1. orthorhombic Ca₈O₇(O₂) (Immm, #71): r²SCAN+rVV10 net spin moment 0.0 Bohr magnetons per atom
2. keatite silicon dioxide: HSE06 theoretical VBM–CBM gap 7.6 eV [measured: SiO2 (amorphous): band gap 8.8 eV (photoconductivity threshold taken as the gap)]
3. orthorhombic Be₂Ti₃O₈ (Cmce, #64): r2SCAN shear modulus μ 103 GPa, Young's modulus of elasticity 261 GPa
4. monoclinic Ni₃Pt₇ (C2/m, #12), (510) face: r2SCAN electron work function 5.3 eV
5. orthorhombic MgSn₂O₅ (Cmcm, #63), (100) face: r2SCAN surface energy γ 1.0 J/m2
6. orthorhombic ZnSiP₂ (zinc silicon diphosphide) (Pna2₁, #33), (011) face: r2SCAN surface energy γ 1.0 J/m2
7. hexagonal Pt₆Ga₅Al (P-62m, #189): r2SCAN net spin moment 0.0 Bohr magnetons per atom
8. WMoSe4 (Ama2): r²SCAN+rVV10 mass per unit volume 7.64 g/cc
9. trigonal Sc₂WOs₃ (P-3m1, #164): r2SCAN shear modulus μ 128 GPa, Young's modulus of elasticity 325 GPa
10. 2H-vanadium(IV) selenide: r²SCAN+rVV10 K0 43 GPa [measured: VSe2 (1T trigonal, P-3m1): bulk modulus 46.5 GPa (300 K, high-pressure powder x-ray diffraction)]
11. orthorhombic PdAu₃S₄ (Cmmm, #65): r2SCAN mass per unit volume 8.07 g/cc, cohesive energy per atom 3.40 eV per atom, N(EF) 0.381 per eV per atom
12. Ca3BeV12O32 (P1): HSE06 (remark: the magnetic order is undecided) net spin moment 0.1 Bohr magnetons per atom